First-principles data

rSCAN run on Au3TaTe4 [P-42m] (remark: doubtful: it includes the strain energy of another functional's geometry) finished: formation energy = -0.10 eV atom⁻¹
PET-OMat-S (machine-learned potential) run on GdSb2 [P4/nmm] finished: formation energy = -0.68 eV atom⁻¹
RPA@r2SCAN run on Y2AsTe [R-3m] finished: formation energy = -1.72 eV atom⁻¹
DFT-r2SCAN run on Mg6TiSe8 [Fm-3m] finished: formation energy = -1.41 eV atom⁻¹
DFT-PBEsol run on NaLi5S6 [R32] finished: formation energy = -0.90 eV atom⁻¹
DFT (LDA) run on SrMg6Zn4 [P-6m2] (remark: doubtful: it includes the strain energy of another functional's geometry) finished: formation energy = -0.13 eV atom⁻¹
DFT-PBEsol run on Zr2V4TaMoGe4 [I4mm] finished: formation energy = -0.52 eV atom⁻¹
DFT-r2SCAN run on Pt3Ni2 [P-1], ferromagnetic configuration finished: formation energy = -0.09 eV atom⁻¹
MS0 run on Sr2AuCuP2 [P-6m2] finished: formation energy = -0.89 eV atom⁻¹
DFT-PBEsol run on ZnIn4P4Se [R3m] finished: formation energy = -0.28 eV atom⁻¹
DFT (LDA) run on Sc2OsNi [P4/mmm] finished: formation energy = -0.53 eV atom⁻¹
RPA@r2SCAN run on cobalt monogermanide [P6_3/mmc], input structure in space group P63/mmc finished: formation energy = -0.05 eV atom⁻¹
DFT (LDA) run on CaMg2Ir [Cmcm] (remark: doubtful: it includes the strain energy of another functional's geometry) finished: formation energy = -0.32 eV atom⁻¹
DFT-HSE06 run on Mg2Y2Rh4SnSi3 [C2/m], P-1 order with 46% unlike pairs (remark: doubtful: it includes the strain energy of another functional's geometry) finished: formation energy = -0.97 eV atom⁻¹
RPA@r2SCAN run on CaZrO3 [R-3c] finished: formation energy = -3.54 eV atom⁻¹; vs lab value: CaZrO3 (Pnma): formation enthalpy = -1767 kJ/mol (298 K, Kubaschewski's thermochemical tables)
DFT-r2SCAN run on K4In4As3P [P1] finished: formation energy = -0.57 eV atom⁻¹